Calculations on YScSi3N4O3 in Cmm2 with DFT-LDA yield a hole mass (harmonic mean over directions) of 1.443 m_e.
Calculations on cubic CsRbPtCl$_{6}$(110) surface in #216 (14.7 Å slab) with HSE06@PBE yield a computed smallest direct gap of 3.311 eV.
Calculations on tetragonal V$_{3}$B$_{2}$(100) surface in #127 (5.7 Å slab) with DFT (PBEsol) yield a density of states within about 0.2 eV of the Fermi level of 0.910 states/eV per atom.
Calculations on a nitrogen dopant on a carbon site (site 8 of 8) in rhombohedral SiC$_{4}$ in #160 (1 out of 32) with MACE-MPA-0 (machine-learned potential) yield a substitution energy of -2.0 eV.
Calculations on trigonal In$_{3}$AlP$_{4}$(11$\bar{2}$0) surface in #156 (4.1 Å slab) with DFT (PBEsol) yield a mean distance to the nearest neighbour of 2.415 Å, a distance between the film's outermost nuclei of 2.596 Å and a shortest distance between two atoms of 2.305 Å.
With HSE06@PBE, we obtain for trigonal CdZn$_{2}$Te$_{3}$ in #156 a computed smallest direct gap of 1.469 eV.
With PBE+D2, we obtain for orthorhombic LiH$_{2}$OBr in #63 (remark: doubtful: it includes the strain energy of another functional's geometry) a formation energy of -1.4 eV per atom. Experiment gives it a formation enthalpy of -662.4 kJ/mol (powder, 298.15 K, National Bureau of Standards evaluation of thermochemical measurements).
Calculations on Hf2S2SeTe in Pm with PBE+D3(BJ) yield a lattice constant a of 6.251 Å, a lattice constant b of 3.578 Å and a lattice constant c of 12.95 Å.
With DFT (r2SCAN), we obtain for orthorhombic Ti$_{3}$MoN$_{2}$ in #44 a lattice constant a of 4.171 Å, a lattice constant b of 4.175 Å, a lattice constant c of 8.592 Å, a density of 5.940 g/cm³, a mean distance to the nearest neighbour of 2.026 Å and a shortest distance between two atoms of 1.983 Å.
Calculations on an atomically thin sheet of 2H-molybdenum(IV) telluride in #194 (3 layers thick) with DFT-LDA yield an electron affinity of 4.2 eV. As measured, MoTe2 (P63/mmc) has an electron affinity of 4.14 eV (film, 5.6 nm, UPS valence edge combined with the Tauc gap).
With PET-MAD-S 1.6 (machine-learned potential), we obtain for the (010) surface of AuCuSn8 in C222 (11.8 Å film) a surface energy of 0.4 J/m².
Calculations on tetragonal hafnium zirconate(110) surface in #88 (5.4 Å slab) with DFT (PBE) yield a mean distance to the nearest neighbour of 2.064 Å, a distance between the film's outermost nuclei of 4.785 Å and a shortest distance between two atoms of 1.954 Å.
With r2SCAN+D4, we obtain for an atomically thin sheet of monoclinic Sb$_{4}$Se$_{3}$Te$_{3}$ in #6 (1-layer-thick film) (remark: doubtful) an electron affinity of 4.1 eV.
With rVV10, we obtain for a sulfur dopant on an oxygen site (site 1 of 4) in orthorhombic CdSn$_{5}$O$_{6}$ in #25 (1 out of 12) a density of states within about 0.4 eV of the Fermi level of 0.084 states/eV per atom.
With DFT (PBEsol), we obtain for orthorhombic silicon(IV) oxide(010) surface in #33 (14.1 Å slab) an electron affinity of 4.2 eV. Experiment gives SiO2 (amorphous) an electron affinity of 0.9 eV (300 K, approximate).
With DFT (PBEsol), we obtain for hexagonal Th$_{5}$Bi$_{3}$ in #193 a density of states within about 0.4 eV of the Fermi level of 1.226 states/eV per atom.